Hf3TiRu2Pt2Sb4 in C2
functional: DFT-LDA
remark: doubtful: it includes the strain energy of another functional's geometry
E_form: -0.82 eV/atom

CaS2 in C2/c
functional: HSE06 hybrid DFT
lowest zone-centre optic mode frequency (negative when imaginary): 90.20 cm^-1

Y₂Lu₂O in P4/mmm, tetragonal
functional: BEEF-vdW
average volume per atom: 23.6 Å3/atom

Ta₃Mo₅ in Fmmm, orthorhombic, on the lattice of W3Mo5
functional: HSE06 hybrid DFT
electronic DOS in a window of about ±0.2 eV centered on the Fermi energy: 0.378 states/eV per atom

wurtzite beryllium monosulfide
functional: HSE06+D3(BJ)
theoretical minimum direct band gap: 6.273 eV

Zn₅Pb in R32, rhombohedral
functional: DFT (PBEsol)
average volume per atom: 18.3 Å3/atom

Ca₂Co₂BSi in Immm, orthorhombic
functional: DFT (PBEsol)
average volume per atom: 17.4 Å3/atom

Tl₂MnSnTe₄ in I4̄2m, tetragonal
functional: HSE06 hybrid DFT
largest local magnetic moment (spin contribution): 4.481 Bohr magnetons

BaNi₂Ge₂O₇ in I4/mmm, tetragonal
functional: HISS
remark: not the ground state
magnetization M: 0.33 μB/atom

TaNbCo₃Ag in R3m, rhombohedral, on the lattice of TaNbCo3Cu
functional: DFT-LDA
theoretical E_g: 0.00 eV

Ca3Mg3Ga2 in P-62m
functional: PET-OMAD-S (machine-learned potential)
bulk modulus: 33 GPa

Ni2As2O7 in C2/m, at 15 GPa
functional: HSE06 hybrid DFT
theoretical E_g: 4.65 eV

La₂SeSAt₂ in Cm, monoclinic
functional: rVV10
highest zone-center phonon frequency of the computed cell: 239.2 cm^-1
LaSAt–LaSeAt mixing energy (R3̄m endmembers as reference): 12.39 meV/atom

GePTe3 in R-3
functional: r2SCAN+D3(BJ)
remark: doubtful: it relaxed to a cell whose proportions differ from the given one's by over 8%; without LO-TO splitting
highest phonon wavenumber at q = 0 (without LO–TO splitting): 299 cm^-1

cubic BaFeO₃, +1.2% biaxial strain in the (111) plane
functional: DFT (PBEsol)
average volume per atom: 11.9 Å3/atom
observed: unstrained BaFeO3 (R3m): volume = 13.08 Å³/atom (293 K, diffraction)

Au4Sn3GeAs4 in P1
functional: SevenNet-l3i5 (machine-learned potential)
bulk modulus: 44 GPa